When YMo₄N₅ [#123] is calculated with PET-OMAD-S (machine-learned potential), the volume is 18 Å³/atom.
We ran PBE+D3(BJ) on Ta₂SiS₂ [#166] (-1% biaxial strain in the (0001) plane) and found that its volume is 18 Å³/atom.
When cubic perovskite BaIrO₃ is calculated with PET-OMat-S (machine-learned potential), the volume is 14 Å³/atom. When it is measured, the volume is 13.79 Å³/atom (diffraction).
When Li₂Al [#63] is calculated with DFT (PBE), the volume is 16 Å³/atom.